Computed values

## MnP-type zirconium monotelluride
SevenNet-l3i5 (machine-learned potential) results
mean atomic volume: 24.9 Å3/atom
expt.: volume = 24.20 Å³/atom (293 K, diffraction)

## RuIr$_{3}$ (Fmmm)
mBEEF results
mean atomic volume: 13.5 Å3/atom

## LiCuS (P6$_{3}$/mmc)
LDA results
mean atomic volume: 13.8 Å3/atom

## Cu$_{2}$Al$_{7}$ (P$\bar{3}$1m)
EAM (force field) results
mean atomic volume: 15.6 Å3/atom

## WMo$_{2}$STe$_{3}$Se$_{2}$ (Cm)
rVV10 results
mean atomic volume: 23.9 Å3/atom

## TaNb$_{2}$MoP$_{4}$ (Pmm2)
r2SCAN+D3(BJ)-ATM results
mean atomic volume: 15.4 Å3/atom

## Ti$_{2}$AlC MAX phase (P6$_{3}$/mmc)
r2SCAN+SOC results
mean atomic volume: 13.9 Å3/atom

## Al$_{2}$PSbO$_{8}$ (Cmmm)
SevenNet-l3i5 (machine-learned potential) results
mean atomic volume: 9.3 Å3/atom

## HfPdGe (F-43m)
LDA results
mean atomic volume: 18.1 Å3/atom

## Mo$_{4}$Cr (P$\bar{1}$)
HSEsol results
mean atomic volume: 14.4 Å3/atom

## CuGa$_{5}$O$_{8}$ (F$\bar{4}$3m)
PBEsol results
mean atomic volume: 10.4 Å3/atom

## TlPd$_{5}$As (P4/mmm)
SCAN results
mean atomic volume: 16.3 Å3/atom

## chalcopyrite MgSnAs$_{2}$
LDA results
mean atomic volume: 26.7 Å3/atom

## Pb$_{2}$TiF$_{8}$ (C2/m)
LDA results
mean atomic volume: 14.8 Å3/atom

## BaHfS3 (Cmmm)
PET-OMat-S (machine-learned potential) results
mean atomic volume: 25.4 Å3/atom

## TaNbC (Fmmm)
r2SCAN results
mean atomic volume: 13.0 Å3/atom